Calculated properties

PBEsol+D3(BJ)-ATM predicts that hexagonal InS2Sc (space group No. 194) (-3% biaxial strain in the (0001) plane) has an energy relative to the unstrained cell of 14.56 meV/atom and a mean in-plane stress, positive in tension of -3.972 GPa. SCAN+rVV10 predicts that tetragonal AsIn3P2 (space group No. 119) has an energy of formation of -0.3 eV/atom. r²SCAN gives monoclinic ordered Mg0.5Zn0.5O (space group No. 12) (-3% uniaxial strain along [010]) a lattice constant a of 9.992 Å, a lattice constant b of 2.909 Å, a lattice constant c of 5.232 Å, a density of 5.392 g/cm³, a mean distance to the nearest neighbour of 2.087 Å and a shortest distance from Mg to its first shell of neighbours of 2.072 Å. HSE06 gives Ti2VMoN2 (space group Imm2) a volume of 12 Å³/atom. LDA gives trigonal CaCu2ScSi2 (space group No. 164) an energy of formation of -0.6 eV/atom. PBEsol gives Ti2NiPd2 (space group Cm) a mean distance from Ni to its 12 nearest neighbours of 2.697 Å and a mean distance from Pd to its 12 nearest neighbours of 2.721 Å. MACE-MPA-0 (machine-learned potential) predicts that antiperovskite Ca3OSn (space group No. 221) has a volume of 23 Å³/atom. In experiments on it, the volume is 22.59 Å³/atom (diffraction). HSE06 gives AgCu (space group Amm2) a density of states within about 0.2 eV of the Fermi level of 0.259 states/eV per atom. PBEsol gives trigonal Al4NP2Sb (space group No. 156) (on the lattice of Ga4NP2Sb) a density of states within about 0.2 eV of the Fermi level of 0.123 states/eV per atom. PBEsol gives monoclinic Cl3Hg3N (space group No. 6) a lowest optical phonon at the zone centre (negative if imaginary) of 16.46 cm⁻¹. HSE06 gives stannite Cu2HgSnSe4 (space group I-42m) (+1.5% uniaxial strain along [110], other dimensions held) a computed band gap of 0.3 eV. Experimentally, unstrained Cu2HgSnSe4 (stannite, I-42m) has a band gap of 0.17 eV (300 K, direct). PBEsol gives tetragonal GeMnSr (space group No. 129) (+1% uniaxial strain along [001]) a volume of 24 Å³/atom. As measured, unstrained GeMnSr (P4/nmm) has a volume of 24.26 Å³/atom (diffraction). AFQMC gives rhombohedral MgSSeSr (space group No. 160) a cohesive energy of 4.164 eV/atom. r2SCAN+rVV10 gives trigonal Br6RuZr (space group No. 157) (remark: doubtful) a hole mass (harmonic mean over directions) of 7.212 m_e. PET-MAD-S 1.6 (machine-learned potential) predicts that rhombohedral Mo4TaTiW2 (space group No. 166) has a lowest optical phonon at the zone centre (negative if imaginary) of 112.0 cm⁻¹. r²SCAN gives monoclinic Cu2NiS3SiTe (space group No. 8) a lowest optical phonon at the zone centre (negative if imaginary) of 78.81 cm⁻¹.